rVV10 run on 2H-WSe₂, [112̄0], [0001] shear strain component = +3% finished: calculated energy gap = 0.92 eV; vs experiment: unstrained WSe2 (2H, P63/mmc): band gap = 1.2 eV
HSE06 hybrid DFT run on Y2PTe (R-3m) finished: calculated energy gap = 0.00 eV
revPBE0 run on zinc-blende GaN (F-43m) finished: calculated energy gap = 3.75 eV; vs experiment: band gap = 3.28 eV (zincblende, 0 K)
r2SCAN meta-GGA run on β-TaNO (P21/c), -2% biaxial strain in the (001) plane finished: calculated energy gap = 2.18 eV; vs experiment: unstrained TaNO (P21/c): band gap = 2.5 eV
HSE12s run on Y6In3PN2 (C2/m), on the lattice of Sc6In3PN2 finished: calculated energy gap = 0.00 eV
AM05 run on tetragonal C1 Mg1 Ti1 Zr2 (P4/mmm), same cell size and shape as MgScZr₂C finished: calculated energy gap = 0.00 eV
HSE06 hybrid DFT run on monoclinic Pb1 Sn4 Te5 (C2/m) finished: calculated energy gap = 0.39 eV
WC run on orthorhombic Pd1 Sb2 (Pnnm) finished: calculated energy gap = 0.00 eV; vs experiment: Pd1 Sb2 (Pa-3): band gap = 0 eV (a metal, no gap)
GW (G0W0 from r²SCAN) run on tetragonal ordered Cs₀.₅Rb₀.₅HI₂ (I422) finished: calculated energy gap = 6.02 eV
HSE06 hybrid DFT run on cubic Bi1 Cu1 Sn1 (F4̄3m) finished: calculated energy gap = 0.00 eV
HISS run on triclinic Al1 Cd1 In1 Se3 Te1 (P1), +3.6% axial strain along [100] at fixed cross-section finished: calculated energy gap = 2.45 eV
HSE06 hybrid DFT run on rhombohedral ordered HgS₀.₂Se₀.₂Te₀.₆ (R3m), +1% uniaxial strain parallel to [0001] finished: calculated energy gap = 0.00 eV
r2SCAN meta-GGA run on BaAl2O4 (Ama2) finished: calculated energy gap = 4.54 eV; vs experiment: BaAl2O4 (P63): optical gap = 6.5 eV (roughly, at 10 K, by ultraviolet excitation spectroscopy, on a powder)
HSE06 hybrid DFT run on MnPd (Cmmm) (remark: not the ground state; doubtful: it relaxed to a cell whose proportions differ from the given one's by over 8%) finished: calculated energy gap = 0.00 eV; vs experiment: MnPd (P4/mmm): band gap = 0 eV (metallic, no gap)
DD-RSH-CAM run on rhombohedral Ge5 N8 Zr1 (R3̄m) finished: calculated energy gap = 2.36 eV
HSE06 hybrid DFT run on tetragonal ordered Sc₀.₅Al₀.₅N (P4̄m2), biaxial ε_∥ = +2%, (001) plane finished: calculated energy gap = 3.28 eV
HSE06 hybrid DFT run on trigonal F6 Hg1 In1 Rb1 (P312), same cell size and shape as RbHgScF₆ finished: calculated energy gap = 4.99 eV
HISS run on tetragonal Ba1 N2 Si1 (I4̄2d) finished: calculated energy gap = 3.83 eV; vs experiment: Ba1 N2 Si1 (Cmce): band gap = 4.1 eV (powder, diffuse reflectance)
HSE06 hybrid DFT run on orthorhombic Al1 N3 Sc2 (Immm), +1.2% uniaxial strain parallel to [010] finished: calculated energy gap = 1.59 eV
HSE06 hybrid DFT run on rhombohedral ordered TiW₀.₂₅Mo₀.₇₅C (R3m) finished: calculated energy gap = 0.00 eV
M06-SX run on rhombohedral Li1 O6 Sc1 Sn2 (R3) finished: calculated energy gap = 4.90 eV
HSE06 hybrid DFT run on tetragonal Cl1 Fr2 I5 Mn1 (I4mm) (remark: doubtful: the run may have ended in a false, metastable or unconverged electronic or spin state) finished: calculated energy gap = 0.00 eV
DFT-LDA run on tetragonal Ga1 O1 (I4/mmm) finished: calculated energy gap = 1.72 eV
HSE12s run on orthorhombic Hf1 Rh1 Si2 (Pmn2₁), same cell size and shape as HfNiSi₂ finished: calculated energy gap = 0.00 eV